First-principles data

PBEsol+D3(BJ) run on Al3B5N8 (Cm), +1% uniaxial strain along [100] finished: theoretical minimum direct band gap = 3.184 eV
PBEsol+U run on 2H-BaMnO3 (P63/mmc, #194) finished: net magnetization = 0.6 μB per atom
GGA-PBEsol run on CaCuOS (Pmmm, #47), at 10 GPa finished: Fermi velocity averaged over the Fermi surface = 6.297 10⁵ m/s
GGA-PBEsol run on Ga7AlP3As5 (Cm, #8) finished: direction-averaged hole mass mh (harmonic mean) = 0.148 m₀
r²SCAN run on thortveitite-type Mg2As2O7, +2% uniaxial strain along [100] finished: E(ε) − E(0) = 1.609 meV per atom, σ (uniaxial, tension positive) = 2.411 GPa
GGA-PBEsol run on GaAl2N3 (Cm), Cm order with 50% unlike pairs finished: average volume per atom = 11 Å³ per atom
RPBE run on cubic perovskite CsHgF3, -1.2% biaxial strain in the (001) plane finished: E(ε) − E(0) = 1.461 meV per atom, avg. in-plane stress (+ = tension) = -0.844 GPa
r²SCAN run on ZrTa5C6 (P-3m1, #164) finished: formation energy per atom = -0.8 eV/atom
PET-OMat-S (machine-learned potential) run on Cr4AlGeC2 (P-6m2) finished: modulus of rigidity (Hill average) = 96.22 GPa, E_Hill = 243.5 GPa, C11 = 295.0 GPa, C12 = 89.37 GPa, C13 = 123.3 GPa, C33 = 295.1 GPa
MACE-MPA-0 (machine-learned potential) run on Mn6IrPt (P-6m2) finished: formation energy per atom = -0.2 eV/atom
PET-OMat-S (machine-learned potential) run on InGaAlAs3 (P3m1) finished: formation energy per atom = -0.3 eV/atom
r2SCAN+D4 run on alpha-LiH2N (I-4, #82) finished: ε(0) = 6
PET-MAD-S 1.6 (machine-learned potential) run on Ga2TiO5 (C2/c, #15), +0.8% uniaxial strain along [010] finished: E(ε) − E(0) = 0.479 meV per atom, σ (uniaxial, tension positive) = 1.971 GPa
GFN1-xTB (tight binding) run on hcp Pt (remark: doubtful: it relaxed to a cell whose proportions differ from the given one's by over 8%) finished: average volume per atom = 18 Å³ per atom [experimental value: Pt (Fm-3m): volume = 15.08 Å³/atom (diffraction)]
GGA-PBEsol run on novgorodovaite (CaCH2O3Cl), -1.5% biaxial strain in the (001) plane finished: theoretical minimum direct band gap = 3.536 eV
spline MEAM (force field) run on lonsdaleite Si finished: K0 = 103 GPa [experimental value: Si (diamond, Fd-3m): bulk modulus = 99 GPa]
GGA-PBE run on TaRu2N3 (P-3m1), at 9 GPa finished: average volume per atom = 10 Å³ per atom
LDA run on AgCuAl2 (P4mm, #99), +3% uniaxial strain along [100] finished: theoretical band gap = 0.0 eV
SevenNet-l3i5 (machine-learned potential) run on AuGaTe2 (Cmmm), P4/mmm order with 67% unlike pairs finished: average volume per atom = 25 Å³ per atom
GGA-PBEsol run on NiCu2Sn (P-6m2) finished: average volume per atom = 15 Å³ per atom [experimental value: NiCu2Sn (Fm-3m): volume = 13.26 Å³/atom (diffraction)]
PBE+D3(BJ) run on In4TeSe2S (P3m1, #156), -2.4% uniaxial strain along [1-100] finished: average volume per atom = 30 Å³ per atom
CHGNet 0.3.0 (machine-learned potential) run on InAl2P3 (Cmc21, #36), -2.25% biaxial strain in the (001) plane finished: average volume per atom = 22 Å³ per atom
SevenNet-l3i5 (machine-learned potential) run on Sn2TiTaO6 (Pmm2, #25), +2% biaxial strain in the (001) plane finished: average volume per atom = 14 Å³ per atom
LDA run on LiNa5S6 (Amm2, #38) finished: effective mass of electrons = 0.33 m₀